Y₂Ge₂O₅ (space group P3̄m1, #164) was studied in rVV10, where its volume equals 15.1 Å^3/atom. Within optB86b-vdW, MnSi2 (space group I4/mcm) is found to have a D(E) averaged from about 0.2 eV below to about 0.2 eV above EF of 0.594 states/eV per atom. PbCaO₂ (space group Pmma, #51) was studied in revPBE, where its isotropic shear modulus μ (Hill approximation) equals 30.18 GPa, its polycrystalline Young's modulus (Hill) equals 78.90 GPa, its Poisson's ratio (Voigt–Reuss–Hill average) equals 0.307, its aggregate compressional wave velocity VP equals 3.987 km/s and its aggregate shear-wave velocity VS equals 2.103 km/s. Within PBEsol, CuNiSn (space group I4/mmm) (on the lattice of CuAuSn) is found to have a D(E) averaged from about 0.2 eV below to about 0.2 eV above EF of 0.690 states/eV per atom. AuBiZr₂O₆ (space group P4/mmm, #123) was studied in PBE0, where its theoretical band gap equals 1.60 eV. Li₄FeF₇ (space group F4̄3m, #216) was studied in SevenNet-0 (machine-learned potential), where its compression modulus equals 47 GPa. As measured, unstrained SiC (27-layer polytype, R3m) has a volume of 10.34 Å³/atom (diffraction). Within PBEsol, 27R-carborundum ((0001)-plane biaxial strain: +2%) is found to have a volume of 10.7 Å^3/atom. Within r2SCAN+D3(BJ), InGa2SbBi2 (space group P3m1) is found to have a D(E) averaged from about 0.2 eV below to about 0.2 eV above EF of 0.042 states/eV per atom. Within WC, Ruddlesden-Popper distrontium titanate (at p = 2 GPa) (remark: doubtful) is found to have an electron effective mass m* of 0.57 m0. Within MACE-MPA-0 (machine-learned potential), Pb₃C₂Ge (space group P3m1, #156) is found to have a compression modulus of 54 GPa. Within PBEsol, GaAl₅As₆ (space group Pm, #6) is found to have a theoretical Eg^dir of 1.329 eV. RbTiSSe (space group Pmm2) was studied in LDA, where its crystallographic density Dx equals 3.414 g cm⁻³, its mean NN distance equals 2.538 Å, its lattice parameter a equals 3.912 Å, its unit cell dimension b equals 4.077 Å, its unit cell dimension c equals 7.450 Å and its ⟨d⟩ from the Rb site to its 4 NNs equals 3.162 Å.